Calculated properties

Formula & Space group & Case & Theory & Remark & Result & experiment \\
\hline
chalcopyrite AgGaS2 & I-42d & +0.75% uniaxial strain along [001] & WC & - & wavenumber of the lowest-lying optical phonon at the Brillouin zone centre (negative if imaginary) 31.83 cm^-1 & - \\
Ga₄TeSeS₂ & Cm, #8 & +1% (100) biaxial strain & vdW-DF-C09 & - & volume per atom 25.0 Å3/atom & - \\
GeSi$_{3}$ & P$\bar{6}$m2, no. 187 & - & GFN1-xTB (tight binding) & without LO-TO splitting & highest optical phonon frequency at Γ 441 cm^-1 & Si0.75Ge0.25 (diamond-type random alloy, Fd-3m): highest zone-centre phonon = 502 cm⁻¹ (film, 300 K, Raman scattering) \\
Na$_{3}$Li$_{3}$TePo$_{2}$ & Imm2, no. 44 & +1.5% uniaxial strain along [001] & GGA-PBEsol & - & ΔE vs. the undeformed cell 0.561 meV per atom; uniaxial stress σ (positive in tension) 0.417 GPa & - \\
Ba5Te3SSe & Cm & +1.8% shear strain between [001] and [010] & MS-B86bl & - & calculated lowest direct band-gap energy E$_{dir}$ 2.301 eV & - \\
TlCdInI3Br3 & P1 & - & r²SCAN & - & calculated band gap E$_{g}$ 2.24 eV & - \\
silver cadmium aluminum telluride AgCd$_{2}$AlTe$_{4}$ & I$\bar{4}$2m, no. 121 & - & r²SCAN & - & volume per atom 32.9 Å3/atom & - \\
Cr-Pt compound Cr$_{2}$Pt$_{3}$ & I4/mmm, no. 139 & - & GGA-PBEsol & - & C13 194.1 GPa; C33 438.2 GPa; C44 133.2 GPa; maximum site-projected spin moment 0.318 μB; Poisson's ratio (Voigt–Reuss–Hill average) 0.282; isotropic aggregate V$_{P}$ 5.279 km s⁻¹ & - \\
Hf$_{4}$Ti$_{4}$BiAsSb$_{2}$ & Amm2, no. 38 & - & HSE03 & - & calculated band gap E$_{g}$ 0.00 eV & - \\
tin silicide Sn$_{3}$Si$_{5}$ & R3m, no. 160 & - & LDA & - & calculated band gap E$_{g}$ 0.00 eV & - \\
magnesium cadmium sulfide MgCd$_{2}$S$_{3}$ & P3m1, no. 156 & +3.6% biaxial strain in the (0001) plane & HSE06@PBE & - & calculated lowest direct band-gap energy E$_{dir}$ 2.332 eV & - \\
Pd-Cu-In compound Pd$_{3}$Cu$_{2}$In & P$\bar{6}$m2, no. 187 & - & r²SCAN & - & ρ$_{calc}$ 10.28 g/cm^3; mean nearest-neighbour distance 2.656 angstrom; lattice parameter along the a axis 2.838 angstrom; length of lattice vector c 12.99 angstrom; average distance from the Pd site to its 12 nearest neighbors 2.781 angstrom & - \\